First-principles data

tetragonal W2SeO5 (I4/mmm, #139) by DFT (r2SCAN) (remark: doubtful: the cell and its end members may not have kept one structure) => ΔH_mix relative to WO3 (Pm-3m) and WSe3 (Pm-3m) 150.8 meV per atom
rhombohedral Zn2KBO3Cl2 (R32, #155), (0001) in-plane biaxial strain of +0.75% by SevenNet-l3i5 (machine-learned potential) => lowest zone-center optical phonon frequency (negative if imaginary) 41.38 cm-1
rhombohedral ordered CdS0.8Te0.2 (R3m, #160) by r2SCAN+D3(BJ) (remark: doubtful: it includes the strain energy of another functional's geometry) => formation enthalpy -0.73 eV per atom
tetragonal Zn5LaP (P4/mmm, #123) by PET-OMat-S (machine-learned potential) => lowest zone-center optical phonon frequency (negative if imaginary) -91.92 cm-1
tetragonal ZnIr2V (P4/mmm, #123), 2 GPa by PBEsol+DMFT => maximum PM-phase persistent d-shell moment 0.271 μ_B, instantaneous d-shell moment (maximum over sites) 1.802 μ_B, ratio of the quasiparticle effective mass to the band mass 1.189
trigonal RuHfI6 (P-31m, #162), (0001) in-plane biaxial strain of -0.75% by HSE06+D3 => lowest zone-center optical phonon frequency (negative if imaginary) -32.60 cm-1
cubic PdPt3 (Pm-3m, #221) by hybrid DFT (HSE06) (remark: doubtful) => mean magnitude of the group velocity on the Fermi surface 3.731 10⁵ m/s
tetragonal TlLi2AsO4 (I-42m, #121) by hybrid DFT (HSE06) => calculated lowest direct bandgap 4.089 eV
CS14 (R-3m), at 1.5 GPa by HSE06+D3 => cell volume per atom 24.0 Å³/atom; vs measured: CS14 (R-3m) at ambient pressure: volume = 25.30 Å³/atom (diffraction)
TaAs (I41md), +1.5% shear strain between [001] and [110] by hybrid DFT (HSE06) => E_strained − E_unstrained 0.921 meV per atom, shear stress τ 1.222 GPa
monoclinic ordered CuGaSe0.5Te1.5 (C2, #5), (001) in-plane biaxial strain of -2.4% by PET-OMat-S (machine-learned potential) => E_strained − E_unstrained 7.964 meV per atom, average in-plane stress (tensile positive) -2.008 GPa
orthorhombic IrPTe (Pca2_1, #29) by DFT (PBEsol) => cell volume per atom 18.3 Å³/atom